Computed values

BN [P-6m2], neutral missing N atom (V_N) (site 2 of 2), 48-atom simulation cell | DFT-LDA (remark: doubtful: the moment doesn't fit the electron count, so bands are partly filled on this k-mesh) | calculated largest eigenvalue gap in the neighborhood of the Fermi level 2.645 eV | calculated energy gap between occupied and unoccupied states 0.000 eV; vs expt.: undoped BN (P-6m2): optical gap 6.04 eV (deep-UV cryogenic micro-photoluminescence of the exciton)
copper indium fluoride (CuInF4) [C2/m], Sn substitutional on In (Sn_In), 1-in-5 replacement | DFT (PBEsol) (remark: doubtful) | total magnetization of the cell 1 μB | largest local magnetic moment (spin contribution) 0.221 μB
Sn2SeS3 [P-3m1] | RPBE+D3 | calculated lowest direct band-gap energy E_dir 1.316 eV
Sr2LaRuO6 [R-3] | r2SCAN meta-GGA | largest local magnetic moment (spin contribution) 1.666 μB
SnGeO4 [P21/c], (001) surface, t_film = 9.9 Å | HSE06@PBE | calculated lowest direct band-gap energy E_dir 2.059 eV
Sb2InP3 [P-6m2] | PBE+D3(BJ) (remark: doubtful) | density of states within about 0.2 eV of the Fermi energy 0.341 states/eV per atom
Sn3PtS7Se [R3m], neutral Pt-on-Sn antisite, 24-atom cell, from the pure elements | DFT (PBE) (remark: doubtful: it includes the strain energy of another functional's geometry) | defect formation enthalpy ΔHf -0.20 eV
Si2CGe [P3m1], (11-20) surface, t_film = 3.5 Å | DFT (PBE) (remark: doubtful: the gap is so narrow that the bands may be crossed or inverted) | calculated lowest direct band-gap energy E_dir 0.038 eV